Computed values

We ran MACE-MPA-0 (machine-learned potential) on PdTe$_{2}$ in P$\bar{3}$m1 (remark: without LO-TO splitting) and found that its highest zone-center phonon frequency is 154 cm-1.
We ran DFT (r2SCAN) on MoCoSr4O8 in Cmmm and found that its largest spin moment on one atom is 2.710 μB.
When InAlN$_{2}$ in R3m is calculated with PBE+D3, the hole mass (harmonic mean over directions) is 0.315 m_e.
When BaHoVO$_{4}$ in Aem2 is calculated with PBE+U, the volume is 14.2 Å³/atom.
We ran DFT (LDA) on B$_{2}$AsSb in P$\bar{4}$m2 (+1% isotropic strain within the (001) plane) and found that its lowest optical phonon at the zone centre (negative if imaginary) is 155.5 cm⁻¹.
When wurtzite InP in P63mc is calculated with PBE+D3, the hole mass (harmonic mean over directions) is 0.147 m_e. In the lab, InP (P63mc) shows a hole mass of 0.81 m_e (nanostructure, along c, magneto-photoluminescence up to 29 T).
When LaYAl$_{2}$O$_{6}$ in P$\bar{3}$m1 is calculated with optB88-vdW, the mean electron effective mass is 0.41 m_e.
When Ba$_{2}$PbSn$_{3}$O$_{9}$ in P4/mmm (ε_[100] = +1%, uniaxial) is calculated with MACE-MPA-0 (machine-learned potential), the energy relative to the unstrained cell is 0.882 meV/atom and the uniaxial stress, positive in tension is 1.939 GPa.
When HfZrS$_{4}$ in P$\bar{3}$m1 (cell parameters taken from HfTiS$_{4}$) is calculated with PBE+D3(BJ), the bulk modulus is 61 GPa.
When B1 InN is calculated with rVV10, the volume is 13.3 Å³/atom. In the lab, InN (P63mc) shows a volume of 15.39 Å³/atom (diffraction).
When ZrWO$_{5}$ in Pm (+2% isotropic strain within the (001) plane) is calculated with DFT (r2SCAN) (remark: doubtful), the mean electron effective mass is 0.80 m_e.
When Fe$_{2}$Pt$_{3}$Ni$_{3}$ in Cmmm is calculated with EAM (force field), the volume is 12.1 Å³/atom.
When PdAg$_{5}$Sn$_{2}$ in Pmm2 (+2% isotropic strain within the (100) plane) is calculated with DFT-PBE (remark: doubtful), the density of states within about 0.2 eV of the Fermi level is 0.280 states/eV per atom and the energy relative to the unstrained cell is 5.497 meV/atom.
When PbRu$_{2}$SnO$_{6}$ in P4/mmm is calculated with MACE-MPA-0 (machine-learned potential), the formation energy is -1.01 eV/atom.
When SnSi$_{6}$C$_{3}$ in Cm is calculated with DFT-PBEsol, the lattice constant a is 12.66 Å, the lattice constant b is 2.856 Å, the lattice constant c is 9.060 Å, the density is 3.927 g/cm³, the mean distance to the nearest neighbour is 1.930 Å and the β of the conventional cell is 123.4 °.
When HfTiO$_{4}$ in Pmmm (ε_[010] = +0.75%, uniaxial) is calculated with DFT-PBE, the hole mass (harmonic mean over directions) is 2.445 m_e, the energy relative to the unstrained cell is 0.675 meV/atom and the uniaxial stress, positive in tension is 2.795 GPa.